crystal	space group	system	observed	method	remark	result
Z-phase CrNNb	-	-	-	WC	doubtful: it includes the strain energy of another functional's geometry	formation energy -1.04 eV per atom
Pt	-	-	volume = 15.08 Å³/atom (diffraction)	AM05	-	cell volume per atom 14.9 A^3/atom
Y2InGaO6	P-6m2	on the lattice of Sc2InGaO6	-	BLYP	-	CBM effective mass 0.42 mₑ
AuCu	Pm-3m	keeping the CuZn lattice	-	PBEsol	-	nearest-neighbor distance averaged over all atoms 2.524 Å; average distance from the Au site to its 8 nearest neighbors 2.524 Å
cubic Br3CsSn	Pm-3m	-	-	PBE	-	orientationally averaged effective hole mass (harmonic average) 0.073 mₑ
CGe2Si5	Pmm2	shear strain of +1.8% between the [010] and [001] directions	-	rev-vdW-DF2	-	D(E) averaged from about 0.2 eV below to about 0.2 eV above E_F 0.035 states/eV per atom
Au3CuSn4	P2/m	uniaxially strained by +1.5% along [001]	-	PBEsol	-	cell volume per atom 21.5 A^3/atom
In3GaAs4	Cm	-	-	PBE	-	a-axis length 15.93 Å; b lattice parameter 4.288 Å; unit-cell edge length c 7.428 Å; density ρ 5.275 g/cm3; nearest-neighbor distance averaged over all atoms 2.587 Å; lattice angle β of the conventional cell 117.7 degrees
TiSi2NbC4	P3m1	-	-	PBE	-	D(E) averaged from about 0.2 eV below to about 0.2 eV above E_F 0.316 states/eV per atom
Lu2ScAlO6	P-6m2	-	-	MACE-MPA-0 (machine-learned potential)	-	elastic tensor component C44 104.5 GPa; ν (Hill average) 0.298; aggregate compressional wave velocity V_P 6.129 km/s; polycrystalline transverse sound velocity 3.286 km/s; Debye temperature (elastic) 473.1 K
GeSiO4	Cmmm	+0.8% biaxial strain in the (001) plane	-	PET-OMAD-S (machine-learned potential)	-	ΔE vs. the undeformed cell 1.462 meV per atom; average in-plane stress (σ_xx + σ_yy)/2 (tensile > 0) 3.333 GPa
Br4Na2Zn	Pnma	-	a = 14.463, b = 8.53, c = 6.766 Å (diffraction, on the paper's own axes)	r²SCAN	-	a-axis length 14.45 Å; b lattice parameter 8.470 Å; unit-cell edge length c 6.739 Å; density ρ 3.471 g/cm3; nearest-neighbor distance averaged over all atoms 2.560 Å; shortest Na–X distance (X in the first shell) 2.920 Å
Mo2W5	Fmmm	uniaxially strained by +3.6% along [010]	-	r²SCAN	-	D(E) averaged from about 0.2 eV below to about 0.2 eV above E_F 0.474 states/eV per atom; ΔE vs. the undeformed cell 23.03 meV per atom; stress along the uniaxial loading direction (positive for tension) 12.88 GPa
Ni2SiTeY2	R3m	biaxially strained by -3% in the (0001) plane	-	r²SCAN	-	computed VBM–CBM gap 0.33 eV
CoLaO3	Imma	(010)-plane biaxial strain: -4.5%, cell clamped out of plane	-	LDA	-	D(E) averaged from about 0.2 eV below to about 0.2 eV above E_F 0.638 states/eV per atom; spin polarization near the Fermi level -55.45 %; maximum atom-resolved spin moment 0.888 μB
AsBIn2P2	P3m1	-	-	LAK	-	cell volume per atom 22.8 A^3/atom
FMnO3Sb	P21/c	-	-	r²SCAN	-	maximum atom-resolved spin moment 4.500 μB
antifluorite Mg2Sn	Fm-3m	-	band gap = 0.35 eV (antifluorite, 0 K)	r2SCAN+D3(BJ)	-	computed VBM–CBM gap 0.22 eV
Pb4S2SeTe	R3m	biaxially strained by -1% in the (0001) plane	-	PBE	-	ΔE vs. the undeformed cell 1.381 meV per atom; average in-plane stress (σ_xx + σ_yy)/2 (tensile > 0) -0.728 GPa
wurtzite GeSi	-	biaxially strained by +1.2% in the (0001) plane	-	Tersoff (force field)	-	ΔE vs. the undeformed cell 3.766 meV per atom; average in-plane stress (σ_xx + σ_yy)/2 (tensile > 0) 2.322 GPa
NbW2MoSi8	Cmmm	-	-	r²SCAN	-	cell volume per atom 13.7 A^3/atom
MnBi2Te4	-	sheet, +1.6% biaxial strain in its plane	-	SevenNet-0 (machine-learned potential)	-	ΔE vs. the undeformed cell 2.645 meV per atom; average in-plane stress (tensile positive) 1.103 N/m
Ba2FeNbO6	P4/mmm	-	-	LDA	not the ground state	magnetic moment per atom 0.37 Bohr magnetons per atom
AlGa4P5	R3m	-	-	PBE	-	formation energy -0.46 eV per atom
Al2LaO6Y	I-42m	biaxially strained by +3% in the (100) plane	-	PBEsol	-	cell volume per atom 10.9 A^3/atom
C2NbV	R-3m	-	-	PET-OMat-S (machine-learned potential)	-	formation energy -0.45 eV per atom
AuCoAsO4	P21/c	-	-	PBE+U	-	maximum atom-resolved spin moment 2.710 μB
SnPN3	Amm2	-	-	r²SCAN	-	lowest q = 0 optical phonon frequency ν_opt (minus sign if imaginary) -55.91 cm^-1; one-third of the trace of the high-frequency dielectric tensor 4.551; long-wavelength index of refraction (isotropic average) 2.133
AlGaTi2	Pmmm	biaxially strained by -2% in the (001) plane	-	PBE	doubtful	maximum distance from Ga to its first-shell neighbors 2.866 Å
HfRh3	Pm-3m	-	-	LDA	-	D(E) averaged from about 0.2 eV below to about 0.2 eV above E_F 0.903 states/eV per atom; average v_F 4.242 10⁵ m/s
CoIn	Pm-3m	-	-	PBEsol	-	elastic tensor component C12 133.0 GPa; elastic tensor component C44 91.85 GPa; maximum atom-resolved spin moment 0.385 μB; ν (Hill average) 0.336; aggregate compressional wave velocity V_P 4.747 km/s; polycrystalline transverse sound velocity 2.358 km/s
BeCd4Zn3S8	Pm	-	-	MACE-MPA-0+D3(BJ) (machine-learned potential)	-	Voigt–Reuss–Hill shear modulus 22.09 GPa; E_Hill 59.64 GPa